In the lab, Ge (Fd-3m) shows a highest zone-centre phonon of 301 cm⁻¹ (Raman spectroscopy).
Q: What does r2SCAN give for 4H-germanium (remark: without LO-TO splitting)?
A: The top zone-centre optical mode is 300 cm^-1.